| crystal | symmetry | case | theory | remark | static dielectric constant | observed |
|---|---|---|---|---|---|---|
| orthorhombic Zr3GeO8 | Pmmm, orthorhombic | - | r²SCAN+D3(BJ) | - | 33.0 | - |
| monoclinic Zn2MgPBr3 | Pm, monoclinic | on the lattice of CdZn2PBr3 | r2SCAN | - | 7.6 | - |
| rhombohedral scandium aluminum nitride (ScAl3N4) | R3m, rhombohedral | +0.75% biaxial strain in the (0001) plane | PBEsol | - | 10.2 | Al0.75Sc0.25N (wurtzite, P63mc): static permittivity 12.5 (film, along c, impedance spectroscopy) |
| monoclinic lanthanum yttrium oxide (LaY3O6) | Cm, monoclinic | - | r2SCAN | - | 21.9 | - |
| hexagonal sodium oxide (NaO) | P63/mmc, hexagonal | - | r2SCAN | - | 6.2 | - |
| tetragonal AlAgSiS4 | I-4, tetragonal | +1% biaxial strain in the (001) plane | r2SCAN | - | 7.4 | - |
| rhombohedral SrRaSeTe | R3m, rhombohedral | - | PBEsol | - | 12.7 | - |
| Al2CTe | I-42d | - | PBEsol | doubtful | 14.4 | - |
| B-type Sc2O3 | C2/m | -1.5% uniaxial strain along [001] | r2SCAN | - | 23.0 | unstrained Sc2O3 (phase not stated): static permittivity 14 (single crystal, 298 K, 50 Hz to 50 kHz) |
| orthorhombic barium lead fluoride (BaPb2F6) | Immm, orthorhombic | at 7.5 GPa | r2SCAN | - | 14.8 | - |
| MgAl2Se4 | I-42m | +3% biaxial strain in the (001) plane, other dimensions held | PBEsol | - | 8.4 | - |
| monoclinic Y4Te3SeF4 | Cm, monoclinic | - | r2SCAN | doubtful | 20.3 | - |